With GGA-PBEsol, we obtain for TaC2 [P6/mmm] an E_form of 1.28 eV/atom.
With r2SCAN meta-GGA, we obtain for L12 FePd3 [Pm-3m] (at p = 2.5 GPa) an a-axis lattice constant of 3.843 Å, a theoretical density of 10.97 g cm⁻³, an average nearest-neighbor distance ⟨dNN⟩ of 2.718 Å, a shortest Pd–X distance (X in the first shell) of 2.718 Å, a maximum first-shell Pd–neighbour separation r_max of 2.718 Å and a volume strain εV of -1.290 %. When FePd3 (AuCu3 type, Pm-3m) at ambient pressure is measured, a = 3.854 Å (298 K, ordered, long-time annealed, before hydrogen uptake, X-ray powder diffraction).
With GGA-PBEsol, we obtain for C2Fe2Sm [I4/mmm] a lowest optical phonon frequency at Γ (imaginary shown as negative) of 107.0 1/cm.
Calculations on Mn3Pb [P63/mmc] (at p = 2 GPa) with PBEsol+SOC yield an average DOS within approximately ±0.2 eV of the Fermi level of 1.031 states/eV per atom, a maximum atom-resolved spin moment of 3.437 μB and a largest single-atom μ_orb (magnitude) of 0.019 μB.
Calculations on Al5NbNiTa [Pmm2] with MACE-MPA-0 (machine-learned potential) yield a lowest optical phonon frequency at Γ (imaginary shown as negative) of 109.2 1/cm.
With SCAN, we obtain for Ni2O6SnZr [R3] (spins antiparallel between neighbouring (0001) planes) a maximum atom-resolved spin moment of 1.636 μB.
With vdW-DF-cx, we obtain for Ir4Mg2Si4Sr [I-42m] ([100] axis strained uniaxially by -3%) an average DOS within approximately ±0.4 eV of the Fermi level of 0.381 states/eV per atom.
Calculations on Au3In2Ni [P3m1] with r2SCAN meta-GGA (remark: doubtful: it includes the strain energy of another functional's geometry) yield an E_form of 0.02 eV/atom.
With r2SCAN meta-GGA, we obtain for AgCrF5 [Immm] (no spin) (remark: doubtful: it includes the strain energy of another functional's geometry) an energy referenced to the state obtained from a ferromagnetic (FM) initial guess of 1534 meV per Cr atom.
With MS-B86bl, we obtain for Ca3Ga [P4/mmm] an average DOS within approximately ±0.2 eV of the Fermi level of 0.735 states/eV per atom and an average electron speed at the Fermi level of 4.674 10⁵ m/s.
With rev-vdW-DF2, we obtain for Ge3P4Sn [Pm] a volume per atom of 23.0 Å^3/atom.
Calculations on Ag4CoCu3 [Pm] with PBEsol+DMFT yield a largest persistent d-electron local moment in the paramagnet of 1.556 μB, a max. d-shell μ_inst of 1.807 μB and a quasiparticle mass renormalization of 4.777.
With HSE06 hybrid DFT, we obtain for AlAuLa [C2/m] an average DOS within approximately ±0.2 eV of the Fermi level of 0.474 states/eV per atom.
With GGA-PBEsol, we obtain for CrN4TiV2 [R3m] an E_form of -1.19 eV/atom.
Calculations on AsLaPt2Sb [P4/nmm] with PET-OMat-S (machine-learned potential) yield an E_form of -0.93 eV/atom.
With TM, we obtain for Bi2CaHg2Na2 [R-3m] (under biaxial strain of -1% in the (0001) plane) a computed band gap of 0.00 eV.
With DFT-LDA, we obtain for full-Heusler Co2FeGa (at p = 1.5 GPa) an average DOS within approximately ±0.2 eV of the Fermi level of 0.494 states/eV per atom, an average electron speed at the Fermi level of 3.866 10⁵ m/s, a spin polarization near the Fermi level of -9.88 % and a maximum atom-resolved spin moment of 2.586 μB.
With r2SCAN meta-GGA, we obtain for chalcopyrite ZnSnAs2 [I-42d] (+0.8% uniaxial strain along [110]) a volume per atom of 25.4 Å^3/atom. In the lab, unstrained ZnSnAs2 (I-42d) shows a volume of 25.04 Å³/atom (diffraction).
Calculations on C7H6N2 [P21] with rVV10 yield a volume per atom of 9.3 Å^3/atom. Experiment gives it a volume of 9.55 Å³/atom (110 K, diffraction).
Calculations on Ge3Pd4Si [Pmm2] with SevenNet-l3i5 (machine-learned potential) yield a lowest optical phonon frequency at Γ (imaginary shown as negative) of -57.09 1/cm.
With r2SCAN meta-GGA, we obtain for F6InVZn [P312] (spins antiparallel between neighbouring (10-10) planes) a computed band gap of 0.00 eV.
With r2SCAN-L, we obtain for S3Sb2 [R-3c] a strong-absorption onset (α = 10 μm⁻¹) of 1.976 eV, a power reflection coefficient at 589 nm of 39.21 %, a refractive index at 589 nm of 4.238, an Im(ñ) at 589 nm of 0.669, a refractive index at 193 nm of 1.327 and an Im(ñ) at 193 nm of 1.737. Experimentally, S3Sb2 (Pnma) has a refractive index of 3.308 (at 1550 nm, crystalline state, ellipsometry).
Calculations on Ag2LiSbTe4 [I-42m] with HSE06 hybrid DFT yield a volume per atom of 33.4 Å^3/atom.
Calculations on GaMg5Mn2 [Pbam] with PET-OMat-S (machine-learned potential) yield a bulk modulus B0 of 43 GPa.
With GGA-PBEsol, we obtain for AlBiCu2Se4 [I-42m] (at the lattice parameters of Cu2TlAlSe4) (remark: doubtful: the gap is so narrow that the bands may be inverted) a directionally averaged hole effective mass (harmonic mean) of 0.480 mₑ.
With HSE06 hybrid DFT, we obtain for Ni2PdPt2Ru [I-4m2] a computed band gap of 0.00 eV.
Calculations on Ge6PbS2Se5 [C2/m] with GGA-PBEsol yield a mean bond length between the Pb site and its 6 nearest neighbours of 2.973 Å.
With GGA-PBEsol, we obtain for Co3NbTi2 [Amm2] (at p = 2.5 GPa) an average DOS within approximately ±0.2 eV of the Fermi level of 1.323 states/eV per atom, a spin polarization near the Fermi level of -26.72 % and a maximum atom-resolved spin moment of 1.065 μB.
Calculations on Au7Zr [Fm-3m] with OFR2 yield a volume per atom of 17.7 Å^3/atom.
Calculations on Li7Nb [Fm-3m] with HSE06 hybrid DFT yield a computed band gap of 0.00 eV.
With PET-OMat-S (machine-learned potential), we obtain for Al2Ga2N3P [Cm] a lowest optical phonon frequency at Γ (imaginary shown as negative) of 112.0 1/cm.
With SevenNet-0 (machine-learned potential), we obtain for CsLi2Cl3 [P-4m2] a bulk modulus B0 of 21 GPa.